Simulation summary

Within PET-OMat-S (machine-learned potential), fluorite-type SrCl2 (Fm-3m) (+2% biaxial strain in the (001) plane) is found to have an E(ε) − E(0) of 5.284 meV/atom and a direction-averaged in-plane stress σip (positive for tension) of 1.418 GPa.
silver subfluoride (Ag2F) was studied in LDA, where its D(E) averaged from about 0.2 eV below to about 0.2 eV above EF equals 0.121 states/eV per atom.
NaCl-type ITl was studied in PBE, where its Poisson's ratio from the Hill-averaged bulk and shear moduli equals 0.309, its polycrystalline P-wave velocity equals 1.881 km/s, its polycrystalline transverse sound velocity equals 0.988 km/s and its Debye temperature from elastic constants equals 92.38 K. Experimentally, ITl (Cmcm) has a Debye temperature of 103 K (polycrystal, calorimetric, specific heat at 1.7-20 K).
Within GW (G₀W₀@PBE), NaInSe2 (R-3m) is found to have a calculated electronic band gap of 1.88 eV.
Within PET-OMAD-S (machine-learned potential), hexagonal GeLaSi (P63/mmc) is found to have an elastic constant C44 of 48.70 GPa, a Poisson's ratio from the Hill-averaged bulk and shear moduli of 0.318, a polycrystalline P-wave velocity of 4.335 km/s, a polycrystalline transverse sound velocity of 2.240 km/s and a Debye temperature from elastic constants of 266.5 K.
zinc-blende MgS was studied in PBEsol, where its density equals 2.078 g cm⁻³, its average distance from each atom to its closest neighbor equals 2.446 Å, its length of lattice vector a equals 5.648 Å and its mean distance between the magnesium site and the 4 closest atoms equals 2.446 Å. When it is measured, a = 5.62 Å (zincblende). When MgS (cubic, Fm-3m) is measured, the density is 2.68 g/cm³ (298 K).
Within PBEsol, rhombohedral C2SiZr (R3m) is found to have a hole conductivity effective mass (directional harmonic mean) of 0.761 m0.
Within PBEsol, B2 MgY (Pm-3m) (uniaxial [110] strain of +2.4%) (remark: without LO-TO splitting) is found to have a highest phonon wavenumber at q = 0 (without LO–TO splitting) of 232 cm⁻¹.
Within PBE, TiMoAl2 (I4/mmm) is found to have a calculated electronic band gap of 0.00 eV.
Within PBEsol, clausthalite (PbSe) (+2.25% equibiaxial strain in (001)) (remark: doubtful: the gap is so narrow that the bands may be inverted) is found to have a hole conductivity effective mass (directional harmonic mean) of 0.112 m0. In the lab, unstrained PbSe (Fm-3m) shows a hole mass of 0.34 m_e (weighted average).
Within LDA, K4HI3 (Pm-3m) is found to have a Debye temperature from elastic constants of 159.2 K.
chalcopyrite CuInTe2 was studied in PBEsol, where its compression modulus equals 51 GPa. As measured, it has a bulk modulus of 36 GPa (chalcopyrite).
Pb2SnSTe2 (P-3m1) was studied in PBEsol, where its length of lattice vector a equals 4.393 Å, its c-axis length equals 10.74 Å, its density equals 7.586 g cm⁻³ and its average distance from each atom to its closest neighbor equals 3.057 Å.
tetragonal Al4Sr (I4/mmm) (using the SrGa4 cell parameters) was studied in r2SCAN, where its average distance from each atom to its closest neighbor equals 2.729 Å and its avg. 1NN shell distance (Al site) equals 2.615 Å.
Within PBEsol, parascandolaite (F3KMg) (external pressure of 9 GPa) is found to have a length of lattice vector a of 3.858 Å, a density of 3.482 g cm⁻³, an average distance from each atom to its closest neighbor of 2.089 Å, a shortest center-to-vertex distance in the K coordination polyhedron of 2.728 Å, a distance from K to its farthest first-shell neighbor of 2.728 Å and a volume strain εV of -9.240 %. In the lab, F3KMg (cubic perovskite, Pm-3m) at ambient pressure shows a = 3.989 Å. In the lab, F3KMg (perovskite, Pm-3m) at ambient pressure shows a density of 3.15 g/cm³ (single crystal, 293 K, bulk density).
tetragonal MgS3Zn2 (I-4m2) (using the CdZn2S3 cell parameters) was studied in PBE0@PBE, where its calculated electronic band gap equals 4.23 eV.